Computed values

* Rb2TcNCl5 (space group No. 62): r²SCAN+rVV10 calculated energy gap 1.43 eV
* LiBaFeSe3 (space group C2/m): r²SCAN+rVV10 calculated energy gap 1.29 eV
* hexagonal samarium sesquioxide (space group No. 164): hybrid DFT (HSE06) (remark: 4f levels left out) calculated energy gap 5.41 eV; vs expt.: Sm2O3 (cubic bixbyite, Ia-3): band gap 4.81 eV (powder, diffuse reflectance)
* calcium cadmium arsenide (Ca2CdAs2) (space group No. 36): hybrid DFT (HSE06) calculated energy gap 1.55 eV; vs expt.: band gap 1.0 eV (UV/vis absorption)
* AcOI (actinium oxide iodide) (space group No. 129): G0W0 with spin-orbit coupling calculated energy gap 5.37 eV
* BiSnSbO6 (space group No. 182): DFT (r2SCAN) calculated energy gap 3.04 eV; vs expt.: BiSnSbO6 (cubic pyrochlore, Fd-3m): band gap 2.83 eV (powder, UV-vis diffuse reflectance)
* SrH2 (strontium dihydride) (space group No. 225): an optimally tuned hybrid with spin-orbit coupling calculated energy gap 3.06 eV
* lanthanum vanadium fluoride (LaVF7) (space group No. 59): hybrid DFT (HSE06) calculated energy gap 3.44 eV
* NaSb (space group P21/c): DFT (PBE) calculated energy gap 0.38 eV; vs expt.: band gap 0.82 eV
* KNaSe (space group P-62m): hybrid DFT (HSE06) calculated energy gap 2.70 eV
* sodium gallium phosphide (Na3GaP2) (space group No. 122): hybrid DFT (HSE06) calculated energy gap 1.70 eV
* magnesium tantalum nitride (Mg2TaN3) (space group No. 36): hybrid DFT (HSE06) calculated energy gap 4.22 eV
* Ti2Cu3Al intermetallic (space group No. 194), no spin: DFT (r2SCAN) calculated energy gap 0.00 eV
* BeCrO4 (beryllium chromate) (space group No. 82): hybrid DFT (HSE06) calculated energy gap 4.00 eV
* BaAl2H8 (barium tetrahydroaluminate) (space group No. 166): hybrid DFT (HSE06) calculated energy gap 4.85 eV
* rubidium silver arsenide (RbAg2As) (space group No. 141): hybrid DFT (HSE06) calculated energy gap 0.94 eV
* CaLaW4Si4C2 (space group Cmmm), no spin: DFT (r2SCAN) calculated energy gap 0.00 eV
* TlTcO4 (thallium(I) pertechnetate) (space group No. 88): hybrid DFT (HSE06) calculated energy gap 3.16 eV
* Ta2ReB6 (space group P-6m2): DFT (PBE) calculated energy gap 0.00 eV
* lithium yttrium copper arsenide (LiYCu2As2) (space group No. 164): hybrid DFT (HSE06) calculated energy gap 0.00 eV
* MnCu3As (space group P4/nmm): r²SCAN+rVV10 calculated energy gap 0.00 eV
* manganese chromium fluoride (MnCrF4) (space group No. 140): DFT (r2SCAN) calculated energy gap 1.91 eV
* K2BeICl3 (space group No. 4): DD-r²SCANH with spin-orbit coupling calculated energy gap 7.36 eV
* potassium gadolinium rhenium hydride (K2GdReH6) (space group No. 225): DFT (r2SCAN) calculated energy gap 0.49 eV